PBE+U gives monoclinic MnFeV4O12 (space group C2, no. 5) a net moment of 0.50 μB/atom.

vdW-DF-cx predicts that S (space group P3121) has a lowest optical phonon at the zone centre (negative if imaginary) of 138.1 cm⁻¹.

GGA-PBE gives tetragonal Ni3Cu (space group I4/mmm, no. 139) a volume of 11.1 Å³/atom.

LDA predicts that cubic perovskite CsCdF3 (space group Pm-3m, no. 221) (biaxial ε_∥ = +1%, (111) plane) has a computed smallest direct gap of 4.396 eV.

LDA predicts that cubic RuPd (space group Pm-3m, no. 221) (remark: doubtful: it includes the strain energy of another functional's geometry) has an energy of formation of 0.54 eV/atom.

PET-OMat-S+D3(BJ) (machine-learned potential) gives monoclinic CdHgZn2S4 (space group Cm, no. 8) (biaxial ε_∥ = -2.4%, (010) plane) a volume of 21.9 Å³/atom.

GGA-PBEsol predicts that YScInN3 (space group I4mm) (+2% biaxial strain in the (100) plane, other dimensions held) has a lowest optical phonon at the zone centre (negative if imaginary) of 26.87 cm⁻¹.

HSE06@PBE predicts that zinc-blende GaAs (space group F-43m) (-1% uniaxial strain along [111]) has a computed band gap of 1.25 eV. Experiment gives unstrained GaAs (zincblende, F-43m) a band gap of 1.42 eV (297 K, earlier measurement quoted from literature).

GGA-PBE gives tetragonal Pb2AlNbO6 (space group P4/mmm, no. 123) (biaxial ε_∥ = -1%, (001) plane) a lowest optical phonon at the zone centre (negative if imaginary) of -98.50 cm⁻¹.

GGA-PBEsol predicts that K3Bi2 (space group C2/c) (remark: doubtful) has a density of states within about 0.2 eV of the Fermi level of 0.731 states/eV per atom.

PBE0 gives monoclinic ordered W0.25Mo0.75O3 (space group Pm, no. 6) (biaxial ε_∥ = +1.5%, (001) plane) a computed band gap of 3.61 eV.

PET-MAD-S 1.6 (machine-learned potential) gives hexagonal Ta5N6 (space group P6_3/mcm, no. 193) (biaxially strained by +2% in the (0001) plane, cell otherwise fixed) an energy relative to the unstrained cell of 16.70 meV/atom and a mean in-plane stress, positive in tension of 11.50 GPa.